Benchmark for SrLaI4 (C2/c)

Volume. Calculations give 40.38 Å³/atom with PET-OMat-S (machine-learned potential), 38.81 Å³/atom with r2SCAN+rVV10 and 40.34 Å³/atom with DFT-PBE. Measurements give 38.87 Å³/atom (diffraction).